Al4Ni3YO12 [Im-3] | PBE+U | volume 9.2 Å³/atom
SnCdSiGeO7 [P1], (001) biaxial strain, ε = +2% | SevenNet-0+D3(BJ) (machine-learned potential) | volume 12.9 Å³/atom
BiSrSi2 [P4/mmm], 0.5 GPa | PET-OMat-S (machine-learned potential) | volume 24.4 Å³/atom
W2Al [P42/mnm], +1% biaxial strain in the (110) plane | r2SCAN | volume 15.4 Å³/atom
TiNb2TaO8 [Pm], -1.6% biaxial strain in the (010) plane | PBEsol | volume 11.2 Å³/atom
SnCoH3 [Cmcm] | LDA | volume 9.6 Å³/atom
Ga5AlP4As2 [Cm] | r2SCAN | volume 21.1 Å³/atom
Cu3Au-type Ni3Mn, (111) biaxial strain, ε = +0.5% | MEAM (force field) | volume 11.4 Å³/atom [measured: unstrained Ni3Mn (Pm-3m): volume 11.60 Å³/atom (diffraction)]
PdPtSi2 [Pmn2_1] | PBEsol | volume 14.7 Å³/atom
ZrVTi2Si4 [Pmmm] | PET-OMat-S (machine-learned potential) | volume 15.2 Å³/atom
MoZrC2 [P4/mmm], under uniaxial strain of +0.75% in the [001] direction | PET-OMAD-S (machine-learned potential) | volume 11.4 Å³/atom
NbTiN2 [C2/m], under uniaxial strain of -1.6% in the [100] direction | LDA | volume 9.7 Å³/atom